Calculated properties

crystal, space group, system, lab value, functional, remark, volume [Å³ per atom]
wurtzite BeO, -, +0.8% biaxial strain in the (10-10) plane, unstrained BeO (P63mc): volume = 6.90 Å³/atom (diffraction), GGA-PBEsol, -, 7.0
ordered InP0.5Sb0.5, P3m1, -, -, MACE-MPA-0 (machine-learned potential), -, 31.2
Ni3Cu3InBi, Pm, +0.5% biaxial strain in the (001) plane, -, GGA-PBEsol, -, 13.7
W3SnS6Se2, Pm, +3% biaxial strain in the (001) plane, -, PBE+D3(BJ), -, 20.3
TiMo3Al2C2, P3m1, -1% uniaxial strain along [0001], -, GGA-PBEsol, -, 13.0
ordered In1.5Al0.5O3, R3, -, -, MACE-MPA-0+D3(BJ) (machine-learned potential), -, 11.7
CeSi, Pnma, -, volume = 24.42 Å³/atom (diffraction), CHGNet 0.3.0 (machine-learned potential), -, 22.9
K2SeBr6, Fm-3m, -, volume = 30.91 Å³/atom (diffraction), PET-OMat-S (machine-learned potential), -, 34.2
half-Heusler ZrPtSn, -, -, -, GGA-PBEsol, -, 21.2
Hf2Zr2C3N, R3m, +2% uniaxial strain along [0001], -, GGA-PBEsol, -, 12.4
MnAs, P63/mmc, started as wurtzite, MnAs (Pnma): volume = 16.73 Å³/atom (diffraction), GGA-PBEsol, not the ground state, 18.9
ordered Hf0.5Zr0.5N, P-3m1, -, -, GGA-PBEsol, -, 11.6
HfTiSe2Te2, P3m1, -, -, PBE+D3(BJ), -, 24.7
RuNiAl2, Fm-3m, -, -, GGA-PBEsol, -, 12.4
SnNCl, P3m1, -1% uniaxial strain along [1-100], -, PBE+D3, -, 18.7
TiVO4, Cmmm, -, -, SevenNet-0 (machine-learned potential), -, 10.5
Cd6TeS3Se2, Cm, +1% biaxial strain in the (001) plane, -, MACE-MPA-0 (machine-learned potential), -, 29.4
ordered Zr0.25Ti0.75Si2, Amm2, -, -, r²SCAN, -, 14.8
BaCd2P2, P-3m1, -, -, GGA-PBEsol, -, 24.8
TaN, P63/mmc, -, volume = 9.89 Å³/atom (diffraction), optB88-vdW, -, 10.8
orthorhombic CuSe2, -, -0.8% biaxial strain in the (001) plane, unstrained CuSe2 (Pnnm): volume = 20.40 Å³/atom (diffraction), PET-MAD-S 1.6 (machine-learned potential), -, 19.4
TaVN2, Amm2, +1.6% biaxial strain in the (001) plane, -, PET-OMat-S (machine-learned potential), -, 10.1
Au4Cu2Pd3Sn3, P3m1, -, -, r²SCAN, -, 19.5
gray tin (Sn), -, at 1 GPa, Sn (Fd-3m) at ambient pressure: volume = 34.19 Å³/atom (diffraction), r²SCAN, -, 34.6